## TiTaCSi (space group P4/mmm)
PBE results
formation energy per atom: -0.07 eV per atom

## Li₂Co₃NbO₈ (space group R3̄m), uniaxial ε_[11̄00] = -3%, ε⊥ = 0
PET-MAD-S 1.6+D3(BJ) (machine-learned potential) results
E_strained − E_unstrained: 7.236 meV atom⁻¹
σ (uniaxial, tension positive): -8.293 GPa

## CoPtCu (space group P3m1)
r²SCAN results
remark: not the ground state
net magnetization: 0.00 μB/atom

## SiO₂ (space group P6₂22)
PBE results
total-energy difference E − E_P3221: 2.22 meV atom⁻¹

## β′-AuZn, (001) in-plane biaxial strain of -1.2%
PBEsol results
wavenumber of the lowest-lying optical phonon at the Brillouin zone centre (negative if imaginary): 142.4 1/cm

## GaAl5Sb6 (space group Pmm2)
PBEsol results
remark: without LO-TO splitting
highest phonon wavenumber at q = 0 (without LO–TO splitting): 331 1/cm

## Co6Mn (space group P-3m1)
PBEsol results
density of electronic states g(E) within roughly 0.4 eV on either side of the Fermi level: 1.205 states/eV per atom
spin polarisation of the electronic states near the Fermi level: -15.37 %
largest atomic spin magnetic moment: 1.558 μB

## GeSiO₄ (space group C2), (010) in-plane biaxial strain of +3%
PBE results
a: 9.266 Å
lattice constant b: 5.078 Å
length of lattice vector c: 8.745 Å
mass per unit volume: 2.659 g/cm³
⟨dNN⟩: 1.685 Å
min. O–1NN distance: 1.624 Å

## Ga2SeS (space group R3m)
PET-OMAD-S+D3(BJ) (machine-learned potential) results
B0: 41 GPa

## ZrNbSi₂ (space group Pmmm)
PBE results
mean atomic volume: 17.0 Å³/atom

## Cs3Na2Cl5 (space group P4/mmm)
r²SCAN+D4 results
calculated smallest direct gap: 5.183 eV

## InCuSnBi (space group P3m1)
r²SCAN results
mean atomic volume: 25.1 Å³/atom

## Co (space group Fm3̄m)
LDA results
second-order elastic constant C12: 211.8 GPa
second-order elastic constant C44: 181.8 GPa
largest atomic spin magnetic moment: 1.614 μB
measured: C12 160 GPa (298 K), C44 92 GPa (298 K); Co (cubic close-packed (fcc), nanocrystalline, Fm-3m): ordered moment 1.8 μB (film, 21.6 nm, for Co, 300 K, SQUID magnetometry)

## Ni₂SSe (space group R3̄m)
MACE-MPA-0 (machine-learned potential) results
remark: without LO-TO splitting
highest phonon wavenumber at q = 0 (without LO–TO splitting): 210 1/cm

## SnSi₂O₆ (space group C2)
PBE0@PBE results
calculated smallest direct gap: 6.032 eV

## CdPTe₃ (space group C2/m), -2.25% [100] uniaxial strain
PBE+D3(BJ) results
calculated energy gap: 0.26 eV

## NaFe₂O₃ (space group P3̄m1), +0.75% [11̄00] uniaxial strain
PBE results
remark: not the ground state
net magnetization: 1.50 μB/atom

## TlIn₃P₄ (space group P3m1)
SevenNet-0 (machine-learned potential) results
B0: 54 GPa

## Sb₃AlN₃As (space group P3m1)
PBEsol results
remark: doubtful
density of electronic states g(E) within roughly 0.2 eV on either side of the Fermi level: 0.288 states/eV per atom

## LaIn₃ (space group Pm3̄m)
PBEsol results
wavenumber of the lowest-lying optical phonon at the Brillouin zone centre (negative if imaginary): 74.26 1/cm

## PbGeP₂ (space group P3m1)
PBE+D3(BJ) results
formation energy per atom: 0.14 eV per atom

## BaN₂ (space group C2/c), -1.2% [100] uniaxial strain
PET-OMat-S (machine-learned potential) results
mean atomic volume: 19.3 Å³/atom
measured: unstrained BaN2 (C2/c): volume 18.39 Å³/atom (295 K, diffraction)

## V₃O₄ (space group Fd3̄m), (001) in-plane biaxial strain of +2.4%
MS2 results
net magnetization: 1.00 μB/atom

## In₂Ga₂SSe₃, atomically thin sheet, under an in-plane biaxial strain of -0.75%
RPBE results
remark: doubtful
valence band maximum below the vacuum level: 5.68 eV